Simulation summary

Compound & Space group & System & Method & Result & expt. \\
\hline
P4Sn3 & P-43m & temperature: 300 & r2SCAN+rVV10 & lattice contribution to the c-axis thermal conductivity at 300 K from Boltzmann transport theory at the r2SCAN level 16.32 W/(m·K) & - \\
Cs2NaInSb2 & Ibam & temperature: 300 & r2SCAN+rVV10 & lattice contribution to the c-axis thermal conductivity at 300 K from Boltzmann transport theory at the r2SCAN level 1.71 W/(m·K) & - \\
Cd4AsPI2 & Pc & temperature: 300 & r2SCAN+rVV10 & lattice contribution to the c-axis thermal conductivity at 300 K from Boltzmann transport theory at the r2SCAN level 0.51 W/(m·K) & - \\
Be3O4Sr & P-62c & temperature: 300 & DFT-r2SCAN & lattice contribution to the c-axis thermal conductivity at 300 K from Boltzmann transport theory at the r2SCAN level 8.84 W/(m·K) & - \\
O2Si & C2/m & temperature: 300 & DFT-r2SCAN & lattice contribution to the c-axis thermal conductivity at 300 K from Boltzmann transport theory at the r2SCAN level 6.74 W/(m·K) & O2Si (phase not stated): thermal conductivity = 10.7 W/(m K) (single crystal, along c, 298 K, crystalline silica, polymorph not named) \\
Be2O4Si & I-42d & temperature: 300, grain: 20 & DFT-r2SCAN & lattice contribution to the c-axis thermal conductivity at 300 K from Boltzmann transport theory at the r2SCAN level 84.28 W/(m·K) & - \\
PPdS & Pbcn & temperature: 300 & r2SCAN+rVV10 & lattice contribution to the c-axis thermal conductivity at 300 K from Boltzmann transport theory at the r2SCAN level 35.38 W/(m·K) & - \\
As2Cd3HgP3Sb3 & P1 & - & DFT-r2SCAN & lattice contribution to the c-axis thermal conductivity at 300 K from Boltzmann transport theory at the r2SCAN level 1.32 W/(m·K) & - \\
AlRhO3 & R3c & temperature: 300 & DFT-r2SCAN & lattice contribution to the c-axis thermal conductivity at 300 K from Boltzmann transport theory at the r2SCAN level 38.50 W/(m·K) & - \\
AsMg2SbZn & P3m1 & temperature: 300 & DFT-r2SCAN & lattice contribution to the c-axis thermal conductivity at 300 K from Boltzmann transport theory at the r2SCAN level 1.11 W/(m·K) & - \\
WMoSe2S2 & Pm & temperature: 300 & r2SCAN+rVV10 & lattice contribution to the c-axis thermal conductivity at 300 K from Boltzmann transport theory at the r2SCAN level 6.84 W/(m·K) & - \\
As2CdMgZn & I41/acd & temperature: 300 & DFT-r2SCAN & lattice contribution to the c-axis thermal conductivity at 300 K from Boltzmann transport theory at the r2SCAN level 0.49 W/(m·K) & - \\
ordered PbSe0.5S0.5 & R-3m & temperature: 300 & r2SCAN+rVV10 & lattice contribution to the c-axis thermal conductivity at 300 K from Boltzmann transport theory at the r2SCAN level 1.41 W/(m·K) & - \\
KNbO2 & P63/mmc & temperature: 300 & DFT-r2SCAN & lattice contribution to the c-axis thermal conductivity at 300 K from Boltzmann transport theory at the r2SCAN level 10.09 W/(m·K) & - \\
BaRbSb & P63/mmc & temperature: 300 & DFT-r2SCAN & lattice contribution to the c-axis thermal conductivity at 300 K from Boltzmann transport theory at the r2SCAN level 1.01 W/(m·K) & - \\
BN & F-43m & temperature: 300, grain: 20 & DFT-r2SCAN & lattice contribution to the c-axis thermal conductivity at 300 K from Boltzmann transport theory at the r2SCAN level 849.69 W/(m·K) & thermal conductivity = 760 W/(m K) (300 K) \\
zinc-blende BeSe & - & temperature: 300 & r2SCAN+rVV10 & lattice contribution to the c-axis thermal conductivity at 300 K from Boltzmann transport theory at the r2SCAN level 105.37 W/(m·K) & - \\
HfO6Ta3 & R-3 & temperature: 300 & DFT-r2SCAN & lattice contribution to the c-axis thermal conductivity at 300 K from Boltzmann transport theory at the r2SCAN level 14.34 W/(m·K) & - \\
PtSeS & F-43m & temperature: 300 & DFT-r2SCAN & lattice contribution to the c-axis thermal conductivity at 300 K from Boltzmann transport theory at the r2SCAN level 36.57 W/(m·K); r2SCAN isotope effect P = (κ_pure − κ_nat)/κ_nat on the lattice thermal conductivity at 300 K 3.4 % & - \\
GaNaTe2 & I4/mcm & temperature: 300 & r2SCAN+rVV10 & lattice contribution to the c-axis thermal conductivity at 300 K from Boltzmann transport theory at the r2SCAN level 2.09 W/(m·K) & - \\
CdCuScTe4Tl2 & Cm & - & DFT-r2SCAN & lattice contribution to the c-axis thermal conductivity at 300 K from Boltzmann transport theory at the r2SCAN level 0.29 W/(m·K) & - \\
BeP2N4 & I-42d & temperature: 300, grain: 20 & DFT-r2SCAN & lattice contribution to the c-axis thermal conductivity at 300 K from Boltzmann transport theory at the r2SCAN level 153.11 W/(m·K) & - \\
AgAuSiTe4Zn & I-4 & temperature: 300 & r2SCAN+rVV10 & lattice contribution to the c-axis thermal conductivity at 300 K from Boltzmann transport theory at the r2SCAN level 0.35 W/(m·K) & - \\
ordered Ga0.2Al0.8P & Cmc21 & temperature: 300, grain: 20 & r2SCAN+rVV10 & lattice contribution to the c-axis thermal conductivity at 300 K from Boltzmann transport theory at the r2SCAN level 45.08 W/(m·K) & - \\